[mBEEF] HfGeO₄ (Pmmm): mean atomic volume = 11.0 Å³/atom [expt.: HfGeO4 (I41/a): volume = 10.34 Å³/atom (diffraction)]
[SevenNet-l3i5 (machine-learned potential)] Cs₂ZnSn (Cmcm) (remark: doubtful: it relaxed to a cell whose proportions differ from the given one's by over 8%): bulk elastic modulus = 11 GPa
[r2SCAN+D3(BJ)] rock-salt CaO, under uniaxial strain of +1.6% in the [110] direction: mean atomic volume = 13.7 Å³/atom [expt.: unstrained CaO (Fm-3m): volume = 13.95 Å³/atom (298 K, diffraction)]
[r2SCAN+D3(BJ)-ATM] ZnSiO3 (Ibam): orientationally averaged electronic relative permittivity ε_r,∞ = 2.566, zero-frequency electronic refractive index (directional average) = 1.602 [expt.: ZnSiO3 (amorphous): refractive index = 1.65 (at 589 nm)]
[PBEsol+DMFT] 1T-VSe₂ (P-3m1), under uniaxial strain of +2% in the [0001] direction: max. long-lived d moment (PM state) = 0.618 Bohr magnetons, max. instantaneous d moment = 1.926 Bohr magnetons, quasi-particle mass in units of the bare band mass = 1.607
[DFT-r2SCAN] MgGePN (I2₁2₁2₁): average distance from N to its 4 nearest neighbors = 2.069 Å
[DFT-r2SCAN] PNSe (I2₁2₁2₁): heat of formation = -0.09 eV atom⁻¹
[r2SCAN+D4] SrCu₂O₂ (I4₁/amd), under uniaxial strain of -0.8% in the [110] direction: lowest Γ-point phonon frequency excluding acoustic modes (imaginary reported as negative) = 55.28 cm-1, zero-frequency electronic refractive index (directional average) = 2.368
[r2SCAN+rVV10] Pb₃Zn₂Se₅ (R3m), +2% (0001) biaxial strain: mean atomic volume = 27.6 Å³/atom
[DFT-r2SCAN] Ga₂Se₂Te (I4₁md): lowest Γ-point phonon frequency excluding acoustic modes (imaginary reported as negative) = 45.01 cm-1, orientationally averaged electronic relative permittivity ε_r,∞ = 6.249, zero-frequency electronic refractive index (directional average) = 2.500, signed birefringence (n_ε − n_ω) = -0.095
[DFT-r2SCAN] ScCu₄Cd (F-43m), in the unit cell of ScCu₄In: nearest-neighbor distance averaged over all atoms = 2.619 Å, mean bond length between the Cd site and its 16 nearest neighbours = 2.940 Å
[SevenNet-l3i5 (machine-learned potential)] Ba₂NaAuO₄ (P4/mmm): mean atomic volume = 17.6 Å³/atom
[mTASK] MgCdZnO₃ (Cm): computed minimum direct band gap = 2.335 eV
[DFT-HSE06] MnFe7 (Fm-3m), on the lattice of MnNi7: computed band gap = 0.00 eV
[DFT-HSE06] K₂Li₂SeTe (P4mm): computed minimum direct band gap = 3.241 eV
[DFT-r2SCAN] Sr2OIBr (Ima2), +0.75% biaxial strain in the (100) plane: static dielectric constant κ = 10.7